Simulation summary

| Formula | Symmetry | System | measured | Theory | Remark | Result |
|---|---|---|---|---|---|---|
| Heusler-type Mn3Si | - | -0.5% biaxial strain in the (001) plane | - | LDA | - | net spin moment 0.33 μB/atom |
| Cs4Cu2PSb | Amm2, orthorhombic | - | - | r²SCAN | - | Debye temperature from elastic constants 116.7 K |
| Pb3SnS2Se2 | Pmm2 | +1.5% uniaxial strain along [100] | - | HSEsol | - | computed lowest direct band-gap energy E_dir 0.312 eV |
| Ca2HfFeO6 | Fm-3m, cubic | on the lattice of Ba2HfFeO6 | - | WC | - | net spin moment 0.20 μB/atom |
| TiVFeCo | F-43m, cubic | -0.8% biaxial strain in the (001) plane | - | MACE-MPA-0 (machine-learned potential) | - | energy relative to the unstrained structure 0.672 meV/atom; ⟨σ_∥⟩ (tension positive) -1.056 GPa |
| Rb2SnH5F | I4mm, tetragonal | - | - | DD-r²SCANH | - | lowest photon energy hν with α ≥ 10 μm⁻¹ 6.992 eV; power reflection coefficient at 589 nm 5.385 %; refractive index at 589 nm 1.604; extinction coefficient κ (λ = 589 nm) 0.000; refractive index at 193 nm 1.912; extinction coefficient κ (λ = 193 nm) 0.064 |
| ZnTe | P6422, hexagonal | -3.6% biaxial strain in the (11-20) plane, other dimensions held | unstrained ZnTe (F-43m): band gap 2.39 eV (2 K) | GW (G₀W₀@r²SCAN) | - | computed band-gap energy 1.60 eV |
| TaW2 | Fd-3m, cubic | - | - | GGA-PBEsol | - | ν_H 0.351; polycrystalline longitudinal sound velocity 4.699 km/s; aggregate shear-wave velocity V_S 2.251 km/s; Debye temperature from elastic constants 292.9 K |
| Mo3InO9 | P6mm | +2.4% uniaxial strain along [0001] | - | GGA-PBEsol | - | atomic volume 14.3 Å3/atom |
| Hf5FeZn4 | P4/mmm, tetragonal | - | - | r²SCAN | - | density of states N(E) averaged over approximately E_F ± 0.2 eV 0.368 states/eV per atom; spin polarization P close to the Fermi level 9.80 %; largest single-site spin moment (m_max) 1.623 Bohr magnetons; element-resolved orbital moment for the most magnetic element 0.051 Bohr magnetons |
| L12 PtCo3 | - | on the lattice of PtCu3 | - | r²SCAN | - | lowest zone-centre optic mode frequency (negative when imaginary) 128.6 cm⁻¹ |
| HfZr6N7 | R-3m, rhombohedral | at 12 GPa | - | PET-OMat-S (machine-learned potential) | - | atomic volume 11.5 Å3/atom |
| Ca2TaO4 | I4/mmm, tetragonal | - | - | RPA@r²SCAN | - | enthalpy of formation -2.96 eV per atom |
| La2IrIn8 | P4/mmm, tetragonal | +2% uniaxial strain along [110] | - | PET-MAD-S 1.6 (machine-learned potential) | - | energy relative to the unstrained structure 2.405 meV/atom; uniaxial stress σ (positive in tension) 1.546 GPa |
| Ti2NbWC3 | Cm, monoclinic | -1.2% biaxial strain in the (001) plane | - | PET-MAD-S 1.6 (machine-learned potential) | - | energy relative to the unstrained structure 4.959 meV/atom; ⟨σ_∥⟩ (tension positive) -5.708 GPa |
| In2SnSi3O11 | P1 | - | - | LDA | doubtful: it includes the strain energy of another functional's geometry | enthalpy of formation -2.33 eV per atom |
| TiFePd2 | I4/mmm, tetragonal | - | - | WC | doubtful | atomic volume 14.0 Å3/atom |
| CuCoSb2O7 | C2, monoclinic | at 8 GPa | - | GGA-PBEsol | - | density of states N(E) averaged over approximately E_F ± 0.4 eV 0.463 states/eV per atom; spin polarization P close to the Fermi level -36.60 %; largest single-site spin moment (m_max) 1.500 Bohr magnetons |
| Sc5GaN6 | P4/mmm, tetragonal | on the lattice of Sc5InN6 | - | WC | - | computed band-gap energy 0.15 eV |
| Hf2PtSe4Te2 | Cm | - | - | MS-B86bl | doubtful | m_e* 0.78 m0 |
| Rb2LiMnH6 | P-3m1, trigonal | - | - | HSE06 | - | m_e* 0.99 m0 |
| TiRuSb2O8 | Amm2, orthorhombic | - | - | SevenNet-0 (machine-learned potential) | - | atomic volume 13.1 Å3/atom |
| Ti2FeIr2CoAl2 | P-4m2, tetragonal | - | - | HSE06 | - | atomic volume 13.3 Å3/atom |
| CrRuIrGa | R3m | +2% uniaxial strain along [1-100] | - | GGA-PBEsol | - | energy relative to the unstrained structure 5.575 meV/atom; uniaxial stress σ (positive in tension) 6.589 GPa |
| Zr3TiO8 | I-42m, tetragonal | +1.6% biaxial strain in the (001) plane | - | optB88-vdW | doubtful | hole effective mass m_h* harmonically averaged over directions 1.740 m0 |
| Hf2PdC | Cmcm, orthorhombic | - | - | HSE06 | - | density of states N(E) averaged over approximately E_F ± 0.2 eV 0.378 states/eV per atom |
| CaAg6Ga2 | P4/mmm | - | - | GGA-PBEsol | - | atomic volume 18.3 Å3/atom |
| Ga5N3Sb2 | R3m, rhombohedral | - | - | GGA-PBEsol | - | enthalpy of formation -0.23 eV per atom |
| MgTi2Pt4Zn | R-3m, rhombohedral | - | - | HSE06 | - | density of states N(E) averaged over approximately E_F ± 0.2 eV 0.508 states/eV per atom |
| K2CuAuC4 | P4/mmm, tetragonal | - | - | GGA-PBEsol | - | atomic volume 22.3 Å3/atom |
| Au2CoSn | Fm-3m, cubic | - | - | optPBE-vdW | not the ground state | density of states N(E) averaged over approximately E_F ± 0.2 eV 0.919 states/eV per atom; average v_F 3.143 10⁵ m/s; spin polarization P close to the Fermi level -64.37 %; largest single-site spin moment (m_max) 1.706 Bohr magnetons |
| ScFeO3 | R-3c, rhombohedral | - | - | r²SCAN | - | lowest photon energy hν with α ≥ 10 μm⁻¹ 2.478 eV; power reflection coefficient at 589 nm 22.67 %; refractive index at 589 nm 2.815; extinction coefficient κ (λ = 589 nm) 0.081; refractive index at 193 nm 1.819; extinction coefficient κ (λ = 193 nm) 1.335 |